Simulation summary

Formula & Space group & Functional & Remark & Theoretical bandgap energy [eV] & experiment \\
\hline
InS & P6₃/mmc & an optimally tuned hybrid with spin-orbit coupling & - & 2.0 & InS (β, orthorhombic, Pnnm): band gap 2.07 eV (indirect) \\
Zn8SbP7Se8S16 & Cm & G0W0 with spin-orbit coupling & - & 2.4 & - \\
Ag8Pt(BC4N4)7(CN)4 & P1 & DFT-HSE06 & - & 0.1 & - \\
Cu₂RbSe₄Ta & Ama2 & DFT-HSE06 & - & 2.6 & - \\
CsSb & P2₁2₁2₁ & G0W0 with spin-orbit coupling & - & 1.4 & band gap 0.8 eV \\
O₄₈PdSc₇W₁₂ & P1 & DFT-HSE06 & - & 2.5 & - \\
Ba6La2Fe4O15 & Cc & DFT-r2SCAN & - & 2.0 & - \\
AlGeTe & R3̄m & optB88-vdW & - & 0.3 & - \\
Sc3As2Se & Immm & DFT-r2SCAN & - & 0.0 & - \\
calcium ferrite-type In₂O₄Sr & - & DD-r2SCANH with spin-orbit coupling & - & 4.5 & band gap 3.8 eV (orthorhombic, powder, UV-vis diffuse reflectance) \\
Bi₅O₁₅Ta₃ & Pnc2 & DFT-HSE06 & - & 2.8 & - \\
BaO₄Tm₂ & Pnma & DFT-HSE06 & 4f levels left out & 4.8 & - \\
Ga₃Ir & P4₂/n & r2SCANh & - & 0.4 & - \\
Ag₁₆GeS₂₄Si₇ & P1 & r2SCANh & - & 2.4 & - \\
NiPdTe & Pnma & DFT-HSE06 & - & 0.0 & - \\
AgTe₂Tm & P3m1 & DFT-HSE06 & 4f levels left out & 1.7 & - \\
BaF₄Zn & Cmc2₁ & DFT-HSE06 & - & 7.2 & - \\
Ga₄GeSb₂Se & I4̄2m & DFT-HSE06 & - & 0.7 & - \\
CaO₃Pb & P1̄ & DFT-HSE06 & - & 1.6 & - \\
Cd₂S₃Zn & Cc & DFT-HSE06 & - & 2.4 & - \\
Ag₃Mg₁₃ & P6̄m2 & DFT-r2SCAN & - & 0.0 & - \\
ordered BiTe₀.₅S₂.₅ & Cmcm & DFT-HSE06 & - & 0.7 & - \\
O₆PbSr₂Te & C2/m & DFT-HSE06 & - & 3.3 & - \\
Zn15GeO16 & Cm & B3LYP & - & 2.5 & - \\